First-principles data

| Crystal | Symmetry | Case | Functional | Remark | Result | expt. |
|---|---|---|---|---|---|---|
| Rb2In2PbSn | P4mm | - | HSE | - | G_Hill 9.17 GPa; modulus of elasticity (Hill average) 23.36 GPa; elastic constant C11 36.50 GPa; elastic constant C12 20.33 GPa; elastic constant C13 8.16 GPa; elastic constant C33 20.86 GPa | - |
| GeAs2 | Pa-3 | - | MS-PBEl | - | N(E) within ~0.4 eV of EF 0.359 states/eV per atom | - |
| Cd3Mg3Se5Te | P3m1 | - | r²SCAN | without LO-TO splitting | highest-frequency Γ mode without LO–TO splitting 322 cm^-1 | - |
| HfOS | P4/nmm | - | GGA-PBEsol | - | frequency of the lowest Γ-point optical mode (negative values denote imaginary frequencies) 125.5 cm^-1; orientation-averaged phonon thermal conductivity at 300 K 16.75 W/(m·K); lattice thermal conductivity perpendicular to the c axis at 300 K 19.38 W/(m·K); c-axis phonon thermal conductivity κph at T = 300 K 11.48 W/(m·K); average lattice thermal conductivity of the isotopically pure crystal at 300 K 16.92 W/(m·K) | - |
| CsMgCuSe2 | Cmme | - | PET-OMat-S (machine-learned potential) | - | G_Hill 8.97 GPa; modulus of elasticity (Hill average) 23.08 GPa; Poisson's ratio (Hill) 0.286; speed of sound (longitudinal, polycrystalline) 2.661 km s⁻¹; vt (polycrystal) 1.456 km s⁻¹; Debye temperature ΘD from the average sound velocity 156.0 K | - |
| In3Te4 | R-3m | - | r2SCAN+D3(BJ) | - | frequency of the lowest Γ-point optical mode (negative values denote imaginary frequencies) 19.16 cm^-1 | - |
| PdNiAgIn2 | P3m1 | at 12 GPa | PBEsol+DMFT | - | calculated band gap 0.00 eV | - |
| KLaS2 | R-3m | +3% uniaxial strain along [1-100], other dimensions held | SOGGA | - | strain energy Es 6.214 meV/atom; uniaxial stress σ (positive in tension) 2.411 GPa | - |
| La5Ag | P4/mmm | +3% biaxial strain in the (110) plane | HSE | without LO-TO splitting | highest-frequency Γ mode without LO–TO splitting 96 cm^-1 | - |
| delta-AuSn | P63/mmc | - | TM | - | volume per atom 22.4 Å^3/atom | volume = 22.35 Å³/atom (diffraction) |
| Cs5CuO2Te | P4/mmm | at 0.5 GPa | GGA-PBEsol | - | frequency of the lowest Γ-point optical mode (negative values denote imaginary frequencies) 32.22 cm^-1 | - |
| ordered BeS0.5Se0.5 | P-4m2 | -1.6% uniaxial strain along [110] | HSE06+BSE | - | refractive index at 589 nm including excitonic effects 2.558 | - |
| Mg2TaCu | I4/mmm | - | GGA-PBEsol | - | intrinsic resistivity at 300 K 31.1 micro-ohm cm | - |
| K6PbGeSe6 | Cm | - | r2SCAN+D3(BJ) | - | electron effective mass m* 0.58 m₀ | - |
| InSe | C2/m | -4.5% uniaxial strain along [001], other dimensions held | rVV10 | doubtful: it relaxed to a cell whose proportions differ from the given one's by over 8% | frequency of the lowest Γ-point optical mode (negative values denote imaginary frequencies) 44.95 cm^-1 | - |
| Sr2Cd4AlInSi2 | C2 | - | LDA | - | calculated band gap 0.00 eV | - |
| KLiZnO2 | P3m1 | - | PBEsol+D3 | - | ΔHf -1.60 eV/atom | - |
| Sc2SnAs | R-3m | - | GGA-PBEsol | - | frequency of the lowest Γ-point optical mode (negative values denote imaginary frequencies) 103.9 cm^-1 | - |
| CuAg2Al | I4/mmm | - | optB88-vdW | doubtful | average band velocity magnitude at EF 12.24 10⁵ m/s | - |
| ZnZr3N4 | I4/mmm | - | HSE | - | ΔHf -1.40 eV/atom | - |
| LiVF6 | C2/m | - | r²SCAN | - | a 8.961 Å; unit-cell edge length b 5.349 Å; length of lattice vector c 5.158 Å; ρ_calc 2.821 g/cm^3; mean nearest-neighbour distance 1.807 Å; β (conventional cell) 125.1 degrees | - |
| ordered Cd0.25Zn0.75O | P-4m2 | -1% uniaxial strain along [001] | HSE | - | a 3.320 Å; length of lattice vector c 9.358 Å; ρ_calc 5.998 g/cm^3; mean nearest-neighbour distance 2.010 Å; d_min(Zn–first shell) 1.985 Å; longest center-to-vertex distance in the Zn coordination polyhedron 1.987 Å | - |
| ordered In0.75Ga0.25As | P-4m2 | - | vdW-DF2 | - | ΔHf -0.23 eV/atom | - |
| Y2ZnAl6 | C2/m | - | HISS | - | volume per atom 19.1 Å^3/atom | - |